First-principles data

EAM (force field) gives orthorhombic Pd5 Ti1 (Cmmm, orthorhombic) a lowest optical phonon at the zone centre (negative if imaginary) of 108.2 cm⁻¹. SevenNet-0 (machine-learned potential) predicts that rhombohedral Cd2 Mg1 S4 Zn1 (R3m, rhombohedral) has an energy of formation of -0.86 eV per atom. DFT-HSE06 gives monoclinic Al4 Cd1 O8 Zn1 (C2/m, monoclinic) a highest zone-centre vibration of the computed cell of 750.3 cm⁻¹. evGW@r²SCAN gives tetragonal Cd1 S1 (P4₂/mnm, tetragonal) (-3.6% strain along the [110] axis, no transverse cell relaxation) a calculated band gap of 2.64 eV. Measurements on unstrained Cd1 S1 (P63mc) find a band gap of 2.42 eV.